DFT results

GGA-PBEsol gives titanium niobium nitride (Ti7NbN8) in C2/m, #12 an electronic DOS in a window of about ±0.4 eV centered on the Fermi energy of 0.415 states/eV per atom.
PET-OMAD-S (machine-learned potential) predicts that ordered Ge1.5Si1.5N4 in C2, #5 (remark: without LO-TO splitting) has a maximum zone-center phonon frequency (no LO-TO splitting) of 907 cm⁻¹.
GGA-PBE predicts that ordered Hf0.4Zr0.2Ti0.4N in I4/mmm, #139 (+1.5% biaxial strain in the (001) plane) has an electronic DOS in a window of about ±0.2 eV centered on the Fermi energy of 0.418 states/eV per atom.
GGA-PBEsol predicts that YCu2GaO4 in P-3m1 (on the lattice of ScCu2GaO4) has a calculated minimum vertical band gap of 1.708 eV.
r²SCAN predicts that aluminum yttrium scandium oxide (Al2YSc3O9) in P3m1, #156 has a cell volume per atom of 10.7 Å³ per atom.
GGA-PBE predicts that manganese cadmium sulfide (MnCd2S3) in I-4m2, #119 has a maximum atom-resolved spin moment of 4.464 μB.
GGA-PBEsol predicts that cesium mercury indium bromide (Cs2HgInBr6) in Fm-3m, #225 (at 1.5 GPa) has a cell volume per atom of 33.0 Å³ per atom.
LDA predicts that a sheet of TaSnSe4 has a workfunction of 5.51 eV.
GGA-PBEsol predicts that ordered Ge0.5Si0.5S2 in I-4, #82 (+2% biaxial strain in the (001) plane, other dimensions held) has a mean distance to the closest neighbouring atom of 2.156 Å, a smallest first-neighbour distance of silicon of 2.139 Å and a longest Si bond length in the first coordination shell of 2.139 Å.
MACE-MPA-0+D3(BJ) (machine-learned potential) predicts that Cd3SeTe2 in I-4m2, #119 (at 1.5 GPa) has a cell volume per atom of 31.8 Å³ per atom.
GGA-PBEsol predicts that rhombohedral bismuth iron oxide in R3c, #161 (+1.5% biaxial strain in the (0001) plane) has a net magnetization of 0.00 Bohr magnetons per atom. Experimentally, BiFeO3 (perovskite) has a saturation moment per atom of 0.01 μB (in a saturating field, 5 K, weak ferromagnetism of canted antiferromagnet, epitaxial film, SQUID magnetometry).
GGA-PBE predicts that Sr3Ti2SnO9 in P-3m1 has a conduction-band effective mass of 1.24 m_0.
GGA-PBEsol predicts that a sheet of HfPtS2Te2 has a workfunction of 4.64 eV.
LDA predicts that MgGeO2 in Amm2, #38 (at 10 GPa) has a calculated minimum vertical band gap of 1.350 eV.
rev-vdW-DF2 gives tin molybdenum sulfide (SnMoS4) in P3m1, #156 an E_form of -0.53 eV per atom.
PBE+U predicts that strontium chromium tantalum oxide (SrCr2Ta2O9) in Aea2, #41 has a calculated band gap on the k-point mesh, which may exceed the true gap (0 if below 0.1 eV) of 1.60 eV.
PET-MAD-S 1.6+D3(BJ) (machine-learned potential) gives cubic BaZrO3 in Pm-3m (+3% biaxial strain in the (001) plane) a cell volume per atom of 15.4 Å³ per atom. Experiment gives unstrained BaZrO3 (Pm-3m) a volume of 14.73 Å³/atom (diffraction).
GGA-PBE predicts that tantalum tungsten chromium nitride (Ta3W2Cr3N4) in P4mm, #99 (-1.2% biaxial strain in the (001) plane) has an electronic DOS in a window of about ±0.4 eV centered on the Fermi energy of 0.370 states/eV per atom, an energy relative to the unstrained structure of 7.475 meV per atom and a mean biaxial stress (tension positive) of -8.970 GPa.
r²SCAN predicts that sodium calcium cobalt fluoride (NaCaCoF6) in C2/c, #15 has a maximum atom-resolved spin moment of 3.240 μB.
GGA-PBE gives ordered InGa0.5Al0.5O3 in R3, #146 a conduction-band effective mass of 0.22 m_0.
GGA-PBE predicts that ordered Al0.5In0.5BSb2 in P-4m2, #115 (-1% biaxial strain in the (110) plane) has a cell volume per atom of 24.9 Å³ per atom.
revPBE predicts that HfC in P63mc (-0.5% biaxial strain in the (0001) plane) has an energy relative to the unstrained structure of 0.368 meV per atom and a mean biaxial stress (tension positive) of -0.730 GPa.
LDA gives tin magnesium oxide (SnMgO2) in P4mm, #99 (at 8 GPa) a calculated band-gap energy of 0.37 eV.
GGA-PBEsol predicts that InGaPAs in Pmm2 has a cell volume per atom of 24.0 Å³ per atom.